Simulation summary

According to r²SCAN, Rb2Na(SO3)(OH)3 (R3, no. 146) (spin polarization neglected) has a ΔEf of -1.30 eV per atom.

According to the study of adsorption in HSE06 (starting from r2SCAN's structures), the (1 0 0) face of Mg2Mn3O8 (C2/m, no. 12) has a HSE06-calculated hydrogen adsorption energy ΔE_H of -0.37 eV.

When TaSbO4 (phase not stated) is measured, the band gap is 3.7 eV (powder). At the G0W0 with spin-orbit coupling level, TaSbO4 (Pbcn, no. 60) shows a calculated energy band gap of 3.91 eV.

At the r²SCAN level, the (1 0 0) face of ordered Zr0.75Ti0.25GeO3 (Pm, no. 6) shows a specific surface energy of 0.54 J/m².

According to r²SCAN, La2GaTe (Cmcm, no. 63) has a ΔEf of -1.25 eV per atom.

At the r2SCAN0 level, Ba7Sr8PrO16 (R-3m, no. 166) (remark: 4f moments left out) shows a net magnetization of 0.00 μB/atom.

At the r2SCAN+U level, the (1 1 2) face of Al2V4O9 (C2/c, no. 15) shows an adsorption energy E_ads of H2O on a surface metal or metalloid cation of -1.25 eV, an adsorption energy E_ads of NH3 on a surface metal or metalloid cation of -1.40 eV and a relative energy of adsorption ΔEad(H2O) − ΔEad(NH3) at a surface metal or metalloid ion of 0.15 eV.

According to r2SCAN+D4, Ge2Te3 (C2/m, no. 12) has an interlayer slip barrier per unit area of 2.78 meV Å⁻².

At the r²SCAN level, the (1 1 4) face of MgAg2Au (I4/mmm, no. 139) shows a specific surface energy of 1.05 J/m².

According to r²SCAN, the (10-11) surface of Hf2PdAl3 (P63/mmc) has a specific surface energy of 1.99 J/m².

According to HSE06, Sn2MoO6 (P42/mnm, no. 136) has a ΔEf of -1.72 eV per atom.

According to optB86b-vdW, rhombohedral Sb2Te3 (R-3m) has a net magnetization of 0.00 μB/atom.

According to r²SCAN, the (0 0 1) face of MnPd4 (I4/m, no. 87) has a specific surface energy of 1.71 J/m².

According to HSE06, strontium peroxide (Immm, no. 71) has a calculated minimum direct band gap of 4.33 eV.

At the r²SCAN level, Tm2Ni12As7 (P-6, no. 174) shows a mass density of 9.25 g/cm3, an E_compound − E_competing phases of -6 meV per atom and an electronic density of states at the Fermi level N(EF) of 0.52 per eV per atom.

At the r²SCAN level, the (20-21) face of Er2PdSi3 (P6/mmm, no. 191) shows a work function Φ of 3.88 eV.

According to learned potential, on a structure that it relaxed and DFT didn't, the (0 0 1) face of YZr2N3 (I4/mmm, no. 139) has a MLIP adsorption energy of CO at the MLIP-relaxed geometry, without DFT relaxation of -0.92 eV.

At the the study of adsorption in HSE06+D4 (starting from r2SCAN's structures) level, the (1 0 2) face of WRh2Zn (P4/mmm, no. 123) shows an E_ads(H) from HSE06+D4 of -1.06 eV, a ΔE_ads(CO) at the HSE06-D4 level of -2.313 eV and an E_ads(H) − E_ads(CO) (HSE06+D4) of 1.25 eV.

According to r²SCAN, the (0 0 1) face of lanthanum monogermanide (Pnma, no. 62) has a specific surface energy of 0.77 J/m².

At the r²SCAN level, Ca19In8N7 (Fm-3m, no. 225) shows a mass density of 3.74 g/cm3, an E_compound − E_competing phases of -14 meV per atom, a cohesive energy of 3.56 eV per atom and an electronic density of states at the Fermi level N(EF) of 0.16 per eV per atom.

Experimentally, In2Se3 (P61) has a bulk modulus of 28.2 GPa (powder, synchrotron X-ray diffraction to 3 GPa). According to r2SCAN+rVV10, gamma-indium(III) selenide has a B0 of 28 GPa.

At the DD-r2SCANH with spin-orbit coupling level, I-copper tungsten selenide shows a calculated energy band gap of 2.09 eV.

At the r2SCAN+rVV10 level, the (102) surface of CsPI3 (P21/c) shows a specific surface energy of 0.17 J/m².

At the r2SCAN+rVV10 level, ullmannite-type PdSbS (P213, no. 198) shows a mass density of 7.20 g/cm3, an E_compound − E_competing phases of -57 meV per atom, a cohesive energy of 3.90 eV per atom and an electronic density of states at the Fermi level N(EF) of 0.35 per eV per atom.

According to r²SCAN, a magnesium interstitial in Sc4In2O9 (P-3c1, no. 165) has a total magnetic moment of the cell with one extra Mg atom relative to the pristine cell of 0.00 μB.

At the r²SCAN level, CuMg2GaS4 (I-42m) shows a net magnetization of 0.00 μB/atom.

According to r2SCAN+rVV10, Li2Sn2S3 (C2/m, no. 12) has a net magnetization of 0.00 μB/atom.

According to r²SCAN, Ba4Nb2O9 (P321) has a mass density of 5.63 g/cm3, an E_compound − E_competing phases of -29 meV per atom and a cohesive energy of 6.26 eV per atom.

At the r²SCAN level, the (1 0 2) face of Y2Cu3Si (Pmm2, no. 25) shows a specific surface energy of 1.17 J/m².

According to r²SCAN, TiRh3 (Pm-3m) has a B0 of 253 GPa.

At the r²SCAN level, the (110) surface of Zr2Sb (I4/mmm) shows a specific surface energy of 1.38 J/m².

According to r2SCANh, In32O47Se (C2, no. 5) has a calculated energy band gap of 1.85 eV.